Formula & Symmetry & Case & Theory & Remark & Result & experiment \\
\hline
AlBAs2 & P-4m2 & uniaxially strained by +1% along [100] & DFT (PBEsol) & - & theoretical minimum direct energy gap 0.490 eV & - \\
zinc-blende GaSb & F-43m & - & PET-OMAD-S (machine-learned potential) & - & Voigt–Reuss–Hill shear modulus 26.04 GPa; aggregate Young's modulus Y (VRH) 66.15 GPa; elastic tensor component C11 70.71 GPa; elastic tensor component C12 36.60 GPa; elastic tensor component C44 34.58 GPa; Poisson's ratio from the Hill-averaged bulk and shear moduli 0.270 & shear modulus 34.2 GPa (isotropic average of measured elastic constants), Young's modulus 85 GPa (polycrystal, 298 K), C11 88.3 GPa, C12 40.3 GPa (at 298 K, from ultrasonic wave velocities), C44 44.4 GPa, Poisson's ratio 0.3 (sphalerite) \\
TiWN & P3m1 & - & DFT (r2SCAN) & - & Debye temperature ΘD from the average sound velocity 509.7 K & - \\
molybdenum & - & applied [110]–[001] shear of +1.5% & DFT (r2SCAN) & - & electron-phonon interaction constant lambda 0.420; electron mean free path (EMFP) at 300 K 13.22 nm & unstrained Mo (bcc, Im-3m): electron–phonon coupling constant 0.41 (by McMillan's formula, from McMillan equation with mu* = 0.13) \\
ScInN2 & R-3m & under biaxial strain of +2.4% in the (10-10) plane & PBEsol on HSE06 bands+SOC & doubtful & orientation-averaged electron mobility at 300 K 121.8 cm² V⁻¹ s⁻¹; 300 K electron mobility averaged within the strain plane 126.5 cm² V⁻¹ s⁻¹; mobility of electrons along the normal to the strained plane at T = 300 K 112.5 cm² V⁻¹ s⁻¹; one-third of the trace of the hole mobility tensor at 300 K 155.5 cm² V⁻¹ s⁻¹; 300 K average hole mobility in the plane of the applied strain 87.52 cm² V⁻¹ s⁻¹; 300 K hole mobility in the direction normal to the strained plane 291.5 cm² V⁻¹ s⁻¹ & - \\
germanium & - & pressure: 1.5 GPa & DFT (PBEsol) & - & bulk modulus 75 GPa & Ge (Fd-3m) at ambient pressure: bulk modulus 77 GPa (298 K) \\
NiCu2Hg & P4/mmm & - & MS2 & - & electronic density of states near the Fermi level (within about 0.2 eV) 0.296 states/eV per atom; average band velocity magnitude at EF 5.949 10⁵ m/s & - \\
CaZnO2 & I4_1/amd & - & DFT (r2SCAN) & doubtful & hole effective mass (harmonic mean over directions) 1.193 m0 & - \\
cubic double perovskite caesium silver indium bromide & - & - & DFT (r2SCAN) & - & Voigt–Reuss–Hill shear modulus 11.16 GPa; aggregate Young's modulus Y (VRH) 29.39 GPa; elastic tensor component C11 42.72 GPa; elastic tensor component C12 18.63 GPa; elastic tensor component C44 10.61 GPa & - \\
fluorite-type PtGa2 & Fm-3m & applied [110]–[001] shear of +1.12% & DFT (PBEsol) & - & lowest optical-branch frequency at the BZ center (negative for an imaginary mode) 165.7 cm⁻¹; electron-phonon interaction constant lambda 0.659; electron mean free path (EMFP) at 300 K 7.756 nm & - \\
GaAlSb2 & P-4m2 & under biaxial strain of +1.2% in the (001) plane & DFT (PBEsol) & - & elastic tensor component C13 37.27 GPa; elastic tensor component C33 74.82 GPa; elastic tensor component C44 38.17 GPa; total energy per atom referenced to zero strain 1.852 meV/atom; mean in-plane stress σ∥ (positive = tensile) 0.979 GPa; Poisson's ratio from the Hill-averaged bulk and shear moduli 0.252 & - \\
B3 zinc monoxide & - & pressure: 15 GPa & RPBE & - & hole effective mass (harmonic mean over directions) 0.418 m0 & ZnO (wurtzite, P63mc) at ambient pressure: hole mass 0.59 m_e \\
cubic zirconium(III) nitride & - & - & DFT-LDA & - & electronic density of states near the Fermi level (within about 0.4 eV) 0.324 states/eV per atom & - \\
hexagonal lanthanum(III) oxide & P-3m1 & pressure: 5 GPa & PBE0@PBE & - & theoretical minimum direct energy gap 6.519 eV & La2O3 (C-form, Ia-3): optical gap 5.6 eV (film, onset of strong absorption, UV absorption edge) \\
L10 NiCu & - & - & DFT (PBEsol) & - & formation energy from the elements 0.05 eV per atom & - \\
LiAg3Br4 & Pm-3m & - & PET-OMAD-S (machine-learned potential) & - & bulk modulus 44 GPa & - \\
rock-salt yttrium monoselenide & - & - & DFT (PBEsol) & - & crystallographic density Dx 6.047 g/cm^3; average nearest-neighbor distance 2.846 Å; lattice parameter a 5.692 Å; mean Y-site bond distance (CN = 6) 2.846 Å & a = 5.71 Å (rock-salt) \\
MgCN2 & R-3m & - & PET-OMAD-S (machine-learned potential) & - & elastic tensor component C11 145.9 GPa; elastic tensor component C12 47.14 GPa; elastic tensor component C13 62.91 GPa; elastic tensor component C33 371.2 GPa; elastic tensor component C44 -2.52 GPa & - \\
Mg2Ni3N & R-3m & - & DFT (r2SCAN) & - & lowest optical-branch frequency at the BZ center (negative for an imaginary mode) -304.5 cm⁻¹ & - \\
WRuSi & F-43m & - & MACE-MPA-0 (machine-learned potential) & - & formation energy from the elements -0.12 eV per atom & - \\
TiTaCN & P3m1 & - & revPBE & - & volume 10.6 Å³ per atom & - \\
GaAlP2 & P-4m2 & - & PET-MAD-S 1.6 (machine-learned potential) & - & orientation-averaged phonon thermal conductivity at 300 K 48.76 W m-1 K-1; basal-plane (⊥ c) lattice thermal conductivity at T = 300 K 53.56 W m-1 K-1; phonon thermal conductivity along the c-axis at 300 K 39.15 W m-1 K-1; average κL at 300 K (isotopically pure) 50.14 W m-1 K-1 & - \\
TiH2 & P42/mnm & - & DFT (PBEsol) & - & electronic density of states near the Fermi level (within about 0.2 eV) 0.311 states/eV per atom; total energy relative to the CaF₂-type structure 241.0 meV/atom & - \\
Ti2Pt2GeSi & P-4m2 & - & PET-OMAD-S (machine-learned potential) & - & elastic tensor component C44 82.28 GPa; Poisson's ratio from the Hill-averaged bulk and shear moduli 0.328; isotropic aggregate VP 5.096 km s⁻¹; transverse wave speed cT in a polycrystalline solid 2.581 km s⁻¹; Debye temperature ΘD from the average sound velocity 335.4 K & - \\